V2TcO7 in Cmmm / r2SCAN+U / magnetic moment per atom: 0.00 Bohr magnetons per atom
LiPO3 in Aem2 / HSE06 / theoretical Eg^dir: 7.91 eV
cubic CoH7Mg2 in Fm-3m, #225 / r2SCAN / theoretical Eg^dir: 1.69 eV
orthorhombic As2Cs2Ni in Ibam, #72 / HSE06 / theoretical electronic band gap: 0.00 eV
orthorhombic IrRhSn2Ta2 in Pmmn, #59 / r2SCAN+rVV10 / ρ: 14.48 g/cm3 / energy relative to competing phases: 294 meV per atom / E_coh per atom: 6.45 eV/atom / N(EF): 0.60 per eV per atom
BaSi3P2S4 in C2, wavelength: 2090 / crystal optics for second-harmonic generation (r2SCAN+rVV10's bands, shifted to HSE06's gap) / spatial walk-off in the optimum phase-matching direction for SHG of 2090 nm light: 2.1 degrees / birefringence at a wavelength of 2090 nm: 0.106 / shortest wavelength generated by phase-matched frequency doubling: 559 nm
tetragonal Br2O3SiSr2 in I4/m, #87 / r2SCAN / ΔHf: -2.96 eV/atom
orthorhombic CrLaOSe2 in Pnma, #62 / a test of r2SCAN's magnetic order (no splitting calculated) / HSE06 mean altermagnetic band splitting: 0.000 eV
Tm3Lu3AuBi2 in P-62m / PBEsol, harmonic / softest optical mode frequency at q = 0 in GGA-PBEsol (negative if unstable): 39 cm-1 / ω_max(Γ) (PBEsol, no NAC): 121 cm-1 / min ωph(q) over cell-doubling q (PBEsol, < 0 if imaginary): 19 cm-1 / most negative phonon frequency (PBEsol, 0 if no imaginary modes): 0 cm-1 / PBEsol highest phonon frequency ω_max: 140 cm-1 / average phonon wavenumber in GGA-PBEsol: 81 cm-1
orthorhombic C2CuK2O6 in Fdd2, #43 / r2SCAN / ρ: 2.82 g/cm3 / energy relative to competing phases: -45 meV per atom / E_coh per atom: 5.06 eV/atom; vs measured: density 2.79 g/cm³ (single crystal)
monoclinic BrClZr in P2_1/m, #11 / r2SCAN+rVV10 / volume per atom: 24.7 Å3/atom
trigonal BBa2BrO3 in P-3m1, #164 / HSE06 / theoretical Eg^dir: 4.89 eV
KCuF4 in Cmc21 / r2SCAN / theoretical Eg^dir: 1.47 eV
hexagonal BeGe2Li9 in P6/mmm, #191 / r2SCAN / volume per atom: 14.6 Å3/atom
cubic CaNi4Zr in F-43m, #216 / r2SCAN / ρ: 7.14 g/cm3 / energy relative to competing phases: 111 meV per atom / E_coh per atom: 4.62 eV/atom / N(EF): 0.39 per eV per atom
orthorhombic BaGa2Se4 in Cccm, #66 / r2SCAN / ρ: 4.78 g/cm3 / energy relative to competing phases: -37 meV per atom / E_coh per atom: 3.83 eV/atom; vs measured: density 4.78 g/cm³ (SrAl2Se4 type, directly measured density)
hexagonal BeP2Zr2 in P6_3/mmc, #194 / r2SCAN / ρ: 5.40 g/cm3 / E_coh per atom: 5.54 eV/atom / N(EF): 0.238 per eV per atom
cubic titanium(II) fluoride (TiF2) in Fm-3m, #225 / PBEsol (remark: without LO-TO splitting) / highest phonon wavenumber at q = 0 (without LO–TO splitting): 365 cm-1
orthorhombic Ge2IrLa in Cmcm, #63 / r2SCAN / ΔHf: -0.90 eV/atom
rhombohedral Bi2SSe2 in R-3m, #166 / r2SCAN+rVV10 / ρ: 7.20 g/cm3 / energy relative to competing phases: -2 meV per atom / E_coh per atom: 3.16 eV/atom
monoclinic CdCl4O2Y2 in P2_1/m, #11 / r2SCAN / theoretical electronic band gap: 4.56 eV
trigonal Be2C2Ti in P-3m1, #164 / r2SCAN / magnetic moment per atom: 0.00 Bohr magnetons per atom
cubic Lu2O4Yb in Fd-3m, #227 / r2SCAN / ΔHf: -3.64 eV/atom
LiGa2Br6Cl in P21 / r2SCAN+rVV10 / bulk modulus: 10 GPa
tetragonal CsF4Fe in P4/mbm, #127 / r2SCAN+rVV10 / volume per atom: 16.1 Å3/atom
Sn3Br2Cl4 in Pnma / optB86b-vdW / ΔHf: -1.08 eV/atom
antifluorite potassium chloroplatinate / r2SCAN+rVV10 / ΔHf: -1.52 eV/atom; vs measured: formation enthalpy -299.5 kcal/mol (298 K)
K5Co3O8 in P1 / r2SCAN+U / magnetic moment per atom: 0.00 Bohr magnetons per atom
orthorhombic CsScTe3Zn in Cmcm, #63 / r2SCAN / ΔHf: -1.20 eV/atom
orthorhombic BaCu2Te2 in Pnma, #62 / r2SCAN / magnetic moment per atom: 0.00 Bohr magnetons per atom
orthorhombic AgBr2Rb in Cmcm, #63 / r2SCAN+rVV10 / magnetic moment per atom: 0.00 Bohr magnetons per atom
rhombohedral Ba4CoO12Re2 in R-3m, #166 / r2SCAN (remark: the magnetic order is undecided) / magnetic moment per atom: 0.16 Bohr magnetons per atom; vs measured: saturation moment per atom 0.08421 μB (powder, 1.8 K, SQUID saturation magnetization)